formula; space group; measured; functional; result
Cs₃Mn₂GeCl₉; R3m; -; r2SCAN+rVV10; V/N 28 A^3/atom
LiNiSb; P6₃/mmc; -; r²SCAN; E_form -0.4 eV per atom
kyawthuite (bismuth antimonate); -; -; vdW-DF-cx; net spin moment 0.0 Bohr magnetons per atom
Si₂SBr₂; C2/m; -; r2SCAN+rVV10; V/N 28 A^3/atom
orthorhombic indium(II) sulfide; -; electron mass = 0.4 m_e (orthorhombic); r²SCAN; "electron density-of-states effective mass 0.48 m_0; electron effective mass along the lightest direction (r2SCAN) 0.16 m_0; m*_e along the heaviest axis 0.44 m_0; energy separation to the next conduction band at the CBM 1.02 eV; DOS effective mass m_d* for holes 0.67 m_0; smallest principal effective mass of holes 0.29 m_0"
fluorite-type CoSi2; Fm-3m; volume = 12.87 Å³/atom (diffraction); r²SCAN; V/N 13 A^3/atom
Li₂Be₂AsP; P4/nmm; -; HSE; calculated min. direct gap 1.57 eV
KIn4; I4/mmm; -; r²SCAN; E_form -0.3 eV per atom
AgSbS₂ (silver antimony disulfide); Fdd2; -; r2SCAN+rVV10; effective mass of electrons 0.38 m_0
Re2Sb4O13; P-1; -; HSE; calculated band gap 3.6 eV
PtCd; P4/mmm; -; r2SCAN, from the optical spectrum; Drude plasma energy ħω_p 7.26 eV
BaAuInSb; Cmcm; -; r2SCAN+rVV10; "density 8.21 g cm⁻³; energy above the lowest-energy combination of other phases 71 meV atom⁻¹; atomisation energy per atom 3.63 eV per atom; DOS at E_F 0.37 per eV per atom"
Na₃Sb₂Br₉; C2; -; r²SCAN; electronic part of the relative permittivity at the r²SCAN level 4.61
RbCuBeSe₂; I-4m2; -; r²SCAN; V/N 22 A^3/atom
CaBrCl; Pmn21; -; r2SCAN+rVV10, at 0 K, by one route; P_sp 18.9 μC/cm²
K₂CO₂(CO₃); Amm2; -; r²SCAN; net spin moment 0.0 Bohr magnetons per atom